First-principles data

DFT (r2SCAN) gives YSc2AlN4 (No. 160) a cell volume per atom of 11.4 Å^3/atom.
RPBE predicts that CaZn3O4 (No. 25) has a cell volume per atom of 14.0 Å^3/atom.
PET-OMAD-S+D3(BJ) (machine-learned potential) predicts that ordered Ge0.5Si0.5O2 (No. 65) (uniaxial strain ε = +2.4% along [001]) has a cell volume per atom of 8.6 Å^3/atom.
SevenNet-l3i5 (machine-learned potential) gives K3CrF7 (No. 127) a cell volume per atom of 16.6 Å^3/atom.
GFN1-xTB (tight binding) predicts that ordered AlP0.25As0.75 (No. 38) (-2.4% biaxial strain parallel to (001)) has a cell volume per atom of 21.1 Å^3/atom.
rev-vdW-DF2 gives Pb5Se3Te2 (C2/m) (-1.6% biaxial strain in the (0001) plane) a cell volume per atom of 32.2 Å^3/atom.
PET-OMat-S (machine-learned potential) gives selenium (No. 12) a cell volume per atom of 23.9 Å^3/atom. Experiment gives Se (P21/c) a volume of 29.25 Å³/atom (150 K, diffraction).
PET-OMat-S+D3(BJ) (machine-learned potential) predicts that GeSi5N8 (I-4) has a cell volume per atom of 9.9 Å^3/atom.